Calculated properties

compound  symmetry  case  theory  remark  result  observed
PbGeTe4  I422  +1% biaxial strain in the (001) plane  r2SCAN+SOC  -  volume 31.7 Å³ per atom  -
MgZrSiO5  #9  -  MACE-MPA-0 (machine-learned potential)  without LO-TO splitting  ω_max(Γ) 938 cm⁻¹  -
In5Al2P4As3  #160  -  HSE06 hybrid DFT  -  lowest zone-center optical phonon frequency (negative if imaginary) 31.17 cm⁻¹  -
AgCa2Br5  #15  -  DFT (PBEsol)  -  calculated electronic band gap 2.05 eV  -
Mg3ZnO4  R-3m  -  DFT-LDA  -  ΔHf -2.81 eV/atom  -
MgTiCuZn  #216  +2% biaxial strain in the (110) plane  DFT (PBEsol)  -  lowest zone-center optical phonon frequency (negative if imaginary) 108.5 cm⁻¹  -
Cd2BeSSe2  P3m1  -  DFT (PBEsol)  without LO-TO splitting  ω_max(Γ) 584 cm⁻¹  -
1:2 ordered perovskite Ba3CaTa2O9  -  -  r2SCAN+D3(BJ)  -  relative permittivity εr (electronic contribution, averaged over directions) 4.221; polarization-averaged long-wavelength refractive index 2.054; signed birefringence (nε − nω) -0.030  -
RbAlIn2I6  R3  -  DFT (PBEsol)  -  volume 42.6 Å³ per atom  -
Ca3SeC3  #187  -  DFT (PBEsol)  -  C13 22.04 GPa; C33 132.5 GPa; C44 27.84 GPa; ν_VRH 0.290; longitudinal sound velocity vl (polycrystalline) 5.925 km s⁻¹; speed of sound (shear waves, polycrystal) 3.220 km s⁻¹  -
KAgO  #129  -  r2SCAN meta-GGA  -  volume 17.1 Å³ per atom  KAgO (I-4m2): volume = 22.20 Å³/atom (diffraction)
LiBa2TiO6  #225  -  SOGGA  doubtful  longitudinal sound velocity vl (polycrystalline) 4.894 km s⁻¹; speed of sound (shear waves, polycrystal) 2.349 km s⁻¹; θD^el 336.0 K  -
Ti4Mo  #166  -  HSE06 hybrid DFT  -  N(E) within ~0.2 eV of EF 0.608 states/eV per atom  -
Ta2WCB2  #38  -  DFT-LDA  -  calculated electronic band gap 0.00 eV  -
rhombohedral LaAlO3  -  -  PET-MAD-S 1.6 (machine-learned potential)  -  volume 10.8 Å³ per atom  volume = 11.05 Å³/atom (diffraction)
LuScV2O8  #119  -  DFT (PBEsol)  without LO-TO splitting  ω_max(Γ) 924 cm⁻¹  -